First-principles data

- In3AsSb2 (P-3m1, No. 164): hybrid DFT (HSE06) (remark: doubtful: it includes the strain energy of another functional's geometry) formation energy from the elements 0.0 eV/atom
- Al4PAs2Sb (Pmm2, No. 25): PET-MAD-S 1.6 (machine-learned potential) B_0 64 GPa
- AuLi2NaI4 (I-42m, No. 121): DFT-PBEsol average electron effective mass 0.32 m_e
- LaAcCs2Se3S (Pm, No. 6): DFT-PBEsol formation energy from the elements -1.8 eV/atom
- In2CaSi2 (P-3m1, No. 164): SCAN mean atomic volume 24 Å3/atom
- PdV2CaO8 (P-3, No. 147): DFT-PBEsol mean atomic volume 13 Å3/atom
- AlGa3P2Sb2 (C2): hybrid DFT (HSE06) ρ_calc 4.624 g/cm^3, avg. NN distance r_NN 2.450 Å, a-axis length 12.90 Å, b lattice parameter 5.810 Å, c-axis lattice parameter 5.809 Å, conventional-cell β 116.7 deg
- chalcopyrite-type ZGP, biaxially strained by -0.5% in the (110) plane: HSEsol+SOC wavenumber of the lowest-lying optical phonon at the Brillouin zone centre (negative if imaginary) 99.16 cm-1
- In2SSeTe (Cm): DFT (r2SCAN) formation energy from the elements -0.6 eV/atom
- Rh2PdAuNi4Ge4 (I4mm), +1.6% biaxial strain in the (001) plane: v2-sregTM DOS within ~0.4 eV of E_F 0.346 states/eV per atom
- InAl3P2Sb2 (C2): DFT-PBEsol longitudinal wave speed c_L in a polycrystal 5.172 km/s, polycrystalline transverse sound velocity 2.859 km/s, Θ_D (elastic) 322.1 K
- BeO (P42/mnm), +1.5% biaxial strain in the (110) plane: DFT (r2SCAN) static dielectric constant ε_0 7 [experiment: unstrained BeO (P63mc): static permittivity = 6.5 (298 K)]
- Zn2Cd2STe3 (P3m1, No. 156): AM05 formation energy from the elements -0.3 eV/atom
- K2GeBr4 (C2/m): DFT-PBEsol calculated min. direct gap 2.471 eV
- ZrBaP2O8 (P-3m1, No. 164): hybrid DFT (HSE06) (remark: without LO-TO splitting) highest Γ-point phonon frequency 1226 cm-1
- GaAlAsSb (P3m1): PET-OMAD-S (machine-learned potential) elastic stiffness c44 25.34 GPa, isotropic Poisson ratio (VRH) 0.271, calculated Vickers hardness (empirical relation) 4.481 GPa, longitudinal wave speed c_L in a polycrystal 4.468 km/s, polycrystalline transverse sound velocity 2.504 km/s, Θ_D (elastic) 281.0 K
- TlGaF6 (R-3): BLYP mean atomic volume 15 Å3/atom
- In4IrCoSr2 (Amm2, No. 38): r2SCAN+rVV10 mean atomic volume 23 Å3/atom
- HfSnO3 (P21/m, No. 11): DFT (r2SCAN) average electron effective mass 1.03 m_e
- CaMn2Sb2 (P21/m), on the lattice of CaMn2Bi2: DFT (r2SCAN) (remark: doubtful; without LO-TO splitting) highest Γ-point phonon frequency 201 cm-1
- Mg4SeTe3 (R3m, No. 160), in the Mg4STe3 lattice: DFT (r2SCAN) static dielectric constant ε_0 7
- Hf2TiSe6 (C2/m): rVV10 formation energy from the elements -1.2 eV/atom
- Ti3ZrSi4 (Pm, No. 6): DFT (r2SCAN) formation energy from the elements -0.8 eV/atom
- B2PSb (R3m, No. 160), biaxially strained by +4.5% in the (0001) plane: HSEsol calculated VBM–CBM gap 1.1 eV
- AlBAs2 (P-4m2, No. 115), biaxially strained by +0.5% in the (001) plane: AM05 total energy per atom referenced to zero strain 0.463 meV atom⁻¹, direction-averaged in-plane stress σ_ip (positive for tension) 0.819 GPa
- Ni2Pt7 (P-31m, No. 162): DFT-PBEsol formation energy from the elements 0.0 eV/atom
- GaSnCsF6 (P1, No. 1), -2.4% [001] uniaxial strain: DFT (r2SCAN) (remark: doubtful) mean atomic volume 18 Å3/atom
- Pd5Hf (P2/m, No. 10): DFT-PBEsol DOS within ~0.4 eV of E_F 0.547 states/eV per atom, highest Γ-point phonon frequency of the simulation cell 218.5 cm-1
- PtMn3N antiperovskite: DFT-PBEsol (remark: not the ground state) mean atomic volume 11 Å3/atom [experiment: volume = 12.53 Å³/atom (diffraction)]
- Ga2SrS2Se2 (Cccm, No. 66): r2SCAN+rVV10 formation energy from the elements -1.3 eV/atom
- geikielite (magnesium metatitanate) (R-3, No. 148), biaxially strained by +2% in the (11-20) plane: DFT (r2SCAN) static dielectric constant ε_0 19 [experiment: unstrained MgTiO3 (R-3): static permittivity = 16.5 (ceramic, at microwave frequency, slow cooled)]
- LaBaTeS (C2/m, No. 12): DFT-PBEsol longitudinal wave speed c_L in a polycrystal 3.964 km/s, polycrystalline transverse sound velocity 2.221 km/s, Θ_D (elastic) 232.8 K